crystal	symmetry	system	theory	remark	result	expt.
YSc2In3Se6	C2/m	-	r2SCAN+rVV10	-	computed largest gap near E$_{F}$ 0.554 eV; computed energy gap between occupied and unoccupied states 0.554 eV	-
rhombohedral Zn$_{5}$CdMg$_{2}$O$_{8}$	R3m, no. 160	neutral vacancy on the O sublattice (site 8 of 8), 48-atom simulation cell	WC	-	computed largest gap near E$_{F}$ 1.045 eV; computed energy gap between occupied and unoccupied states 1.045 eV	-
orthorhombic SnGe$_{3}$O$_{8}$	Pmmm, no. 47	Ge-site Bi (site 3 of 3), 1 of 9 replaced	LDA	-	computed largest gap near E$_{F}$ 0.269 eV; computed energy gap between occupied and unoccupied states 0.000 eV	-
trigonal Al$_{3}$Ga$_{2}$Sc$_{3}$N$_{8}$	P3m1, no. 156	Ga-site Zn (site 2 of 2), 1 of 6 replaced	LDA	doubtful: the moment doesn't fit the electron count, so bands are partly filled on this k-mesh	computed largest gap near E$_{F}$ 2.292 eV; computed energy gap between occupied and unoccupied states 0.000 eV	-
CaCO3	P-1	neutral C interstitial, 30-atom cell	HSE	-	computed largest gap near E$_{F}$ 3.559 eV; computed energy gap between occupied and unoccupied states 3.559 eV	-
monoclinic Sc$_{2}$Mg$_{3}$SiO$_{8}$	Cm, no. 8	neutral vacancy on the Mg sublattice (site 2 of 3), 28-atom simulation cell	DD-r2SCANH	doubtful	computed largest gap near E$_{F}$ 3.231 eV	-
trigonal Cd$_{3}$Mg$_{3}$Se$_{4}$Te$_{2}$	P3m1, no. 156	Se-site P (site 1 of 4), 1 of 16 replaced	HSE	doubtful: a missing or small moment may come from starting with too little spin, or none	computed largest gap near E$_{F}$ 1.549 eV; total magnetic moment per cell 0.000 Bohr magnetons; largest atomic spin magnetic moment 0.000 Bohr magnetons	-
NbCoGe	F-43m	W substituting for Nb, 1 in 8	HSE	-	computed largest gap near E$_{F}$ 1.524 eV; computed energy gap between occupied and unoccupied states 0.000 eV	-
YPSe4	-	Sb substituting for P in a sheet, 1 in 6	r²SCAN	-	computed largest gap near E$_{F}$ 1.688 eV; computed energy gap between occupied and unoccupied states 1.688 eV	-
rhombohedral Nb$_{3}$ZrO$_{6}$	R$\bar{3}$, no. 148	-	r2SCAN+D3(BJ)	-	computed largest gap near E$_{F}$ 1.206 eV; computed energy gap between occupied and unoccupied states 1.206 eV	-
cubic CdCsCl$_{3}$	Pm$\bar{3}$m, no. 221	-	DD-RSH-CAM	-	computed largest gap near E$_{F}$ 4.961 eV; computed energy gap between occupied and unoccupied states 4.961 eV	CdCsCl3 (P63/mmc): optical gap 4.75 eV (optical absorption)
hexagonal SrHOBr	P6$_{3}$mc, no. 186	O-site Cl, 1 of 8 replaced	HSE	-	computed largest gap near E$_{F}$ 3.221 eV; computed energy gap between occupied and unoccupied states 3.221 eV; total magnetic moment per cell 1 Bohr magnetons	-
rhombohedral IrSc$_{3}$O$_{6}$	R$\bar{3}$, no. 148	neutral vacancy on the Sc sublattice, 40-atom simulation cell	DD-RSH-CAM	doubtful	computed largest gap near E$_{F}$ 2.413 eV	-
kesterite ZnCu$_{2}$GeS$_{4}$	-	-	HSE	-	computed largest gap near E$_{F}$ 1.913 eV; computed energy gap between occupied and unoccupied states 1.913 eV	band gap 1.85 eV (kesterite, direct)
Mg6La3Zn3AsP8	P321	far pair	HSE	-	computed largest gap near E$_{F}$ 1.132 eV; computed energy gap between occupied and unoccupied states 1.132 eV	-
monoclinic Zn$_{4}$CdMg$_{3}$O$_{8}$	C2, no. 5	-	HSE	-	computed largest gap near E$_{F}$ 3.212 eV; computed energy gap between occupied and unoccupied states 3.212 eV	-
trigonal Bi$_{2}$Pb$_{2}$S$_{3}$Po$_{2}$	P$\bar{3}$m1, no. 164	-	HSE	-	computed largest gap near E$_{F}$ 0.619 eV; computed energy gap between occupied and unoccupied states 0.619 eV	-
monoclinic Sr$_{2}$LiSiO$_{4}$F	P2$_{1}$/m, no. 11	Si-site Ga, 1 of 4 replaced	r2SCANh	-	computed largest gap near E$_{F}$ 4.729 eV; computed energy gap between occupied and unoccupied states 1.222 eV; total magnetic moment per cell 1 Bohr magnetons; largest atomic spin magnetic moment 0.474 Bohr magnetons	-
gurimite (V$_{2}$Ba$_{3}$O$_{8}$)	-	-	EV93	-	computed largest gap near E$_{F}$ 4.052 eV; computed energy gap between occupied and unoccupied states 4.052 eV	band gap 3.8 eV (powder, diffuse reflectance)
trigonal Al$_{5}$InSb$_{6}$	P3m1, no. 156	-	vdW-DF2	-	computed largest gap near E$_{F}$ 0.690 eV; computed energy gap between occupied and unoccupied states 0.690 eV	-
tetragonal HgCd$_{2}$STe$_{2}$	I$\bar{4}$m2, no. 119	neutral Hg-on-S antisite, 30-atom simulation cell	HSE	-	computed largest gap near E$_{F}$ 0.637 eV; computed energy gap between occupied and unoccupied states 0.196 eV; total magnetic moment per cell 2 Bohr magnetons; largest atomic spin magnetic moment 0.177 Bohr magnetons	-
rhombohedral Ti$_{3}$Si$_{4}$C$_{7}$	R3m, no. 160	C-site Ge (site 3 of 7), x_Ge = 3.57%	HSE	-	computed largest gap near E$_{F}$ 0.322 eV; computed energy gap between occupied and unoccupied states 0.322 eV	-
monoclinic SnPb$_{4}$S$_{4}$Se	Cm, no. 8	neutral native S interstitial, 30-atom simulation cell	r2SCAN0	-	computed largest gap near E$_{F}$ 1.231 eV; computed energy gap between occupied and unoccupied states 1.231 eV	-
monoclinic ZrS$_{2}$	C2/m, no. 12	neutral S-on-Zr antisite (site 2 of 2), 36-atom simulation cell	r²SCAN	-	computed largest gap near E$_{F}$ 1.331 eV; computed energy gap between occupied and unoccupied states 1.331 eV	undoped ZrS2 (C6, P-3m1): band gap 1.68 eV (indirect)
Cu3N	Pm-3m	Cr substituting for Cu, 4.17% Cr	HSE	-	computed largest gap near E$_{F}$ 0.508 eV; computed energy gap between occupied and unoccupied states 0.508 eV; total magnetic moment per cell 5 Bohr magnetons	undoped Cu3N (Pm-3m): band gap 1.75 eV
ilmenite-type TiNiO$_{3}$	-	O-site Cl, 1 of 24 replaced	DD-r2SCANH	not the ground state	computed largest gap near E$_{F}$ 2.625 eV; computed energy gap between occupied and unoccupied states 0.724 eV; total magnetic moment per cell 15 Bohr magnetons; largest atomic spin magnetic moment 1.726 Bohr magnetons	-
Mg3Zn4O7	Imm2	La substituting for Mg (site 2 of 2), 1 in 6	HSE	-	computed largest gap near E$_{F}$ 2.919 eV; computed energy gap between occupied and unoccupied states 0.000 eV	-
SrCuTeF	P4/nmm	Cl substituting for Te, 1 in 8	HSE	-	computed largest gap near E$_{F}$ 1.182 eV; computed energy gap between occupied and unoccupied states 0.000 eV	-
HgCoC4N4Se4	I-4	-	r2SCAN+rVV10	doubtful: it relaxed to a cell whose proportions differ from the given one's by over 8%	computed largest gap near E$_{F}$ 1.777 eV; computed energy gap between occupied and unoccupied states 1.777 eV	-
orthorhombic AlGa$_{4}$P$_{2}$As$_{3}$	Imm2, no. 44	-	r2SCAN+D4+SOC	-	computed largest gap near E$_{F}$ 1.472 eV; computed energy gap between occupied and unoccupied states 1.472 eV	-
rhombohedral Ga$_{7}$Te$_{10}$	R32, no. 155	Ga-site Cu (site 2 of 3), 1 of 14 replaced	B1WC	-	computed largest gap near E$_{F}$ 1.963 eV; computed energy gap between occupied and unoccupied states 1.963 eV	-
trigonal CaBaLi$_{2}$P$_{2}$	P$\bar{3}$m1, no. 164	-	vdW-DF3-opt2	-	computed largest gap near E$_{F}$ 0.687 eV; computed energy gap between occupied and unoccupied states 0.687 eV	-